epsilon-Ti2N / SCAN / density of states N(E) averaged over approximately E_F ± 0.2 eV: 0.461 states/eV per atom
ordered Zr0.25Ti0.75O2 in C2/m, #12, (001)-plane biaxial strain: +2% / LDA / calculated lowest direct band-gap energy E_dir: 1.889 eV
MgCdZnO3 in P3m1, #156, uniaxial [0001] strain of +3% / PBE+D3 / lowest zone-centre optic mode frequency (negative when imaginary): 53.61 cm^-1
VOF3 in P41, #76 / PBE+D3(BJ) / density: 3.209 g/cm^3 / mean NN distance: 1.729 Å / cell length a: 5.306 Å / cell parameter along the c axis: 9.113 Å / d_min(V–any atom): 1.567 Å; vs measured: VOF3 (phase not stated): density = 2.459 g/cm³ (293 K, pycnometry)
Ta2WCo9 in R3m, #160, uniaxial [11-20] strain of +1.5% / PBEsol / density of states N(E) averaged over approximately E_F ± 0.4 eV: 0.984 states/eV per atom / strain energy per atom: 2.952 meV/atom / axial stress under uniaxial loading (tensile positive): 5.493 GPa
CdAgPO4 in Cmcm, -0.5% biaxial strain in the (001) plane / PBEsol / volume per atom: 12.3 Å³ per atom
pyrochlore Cd2Ta2O7, uniaxial [110] strain of +1% / PBEsol / density: 8.229 g/cm^3 / mean NN distance: 2.046 Å / minimum first-shell distance around Cd: 2.247 Å / distance from Cd to its farthest first-shell neighbor: 2.261 Å / average transverse strain: -0.272 %
YSc4N5 in C2/m, -1% biaxial strain in the (001) plane / PBEsol / volume per atom: 11.6 Å³ per atom
monoclinic Ag2Te, (001) biaxial strain, ε_∥ = +4.5%, ε_⊥ = 0 / PET-OMat-S (machine-learned potential) / strain energy per atom: 27.58 meV/atom / average in-plane stress (tensile positive): 3.214 GPa
Mn2RuPtAs2 in Pmn21, on the lattice of Mn2RuPtP2 / r²SCAN / magnetization M: 1.07 μ_B/atom
alpha-quartz SiO2, (0001)-plane biaxial strain: +0.5% / PBEsol / volume per atom: 12.9 Å³ per atom; vs measured: unstrained SiO2 (P3221): volume = 12.55 Å³/atom (diffraction)
ReO3-type WO3 / PBEsol / calculated lowest direct band-gap energy E_dir: 1.612 eV; vs measured: WO3 (P21/c): smallest direct gap = 3.5 eV (direct optical gap, photoelectrochemical)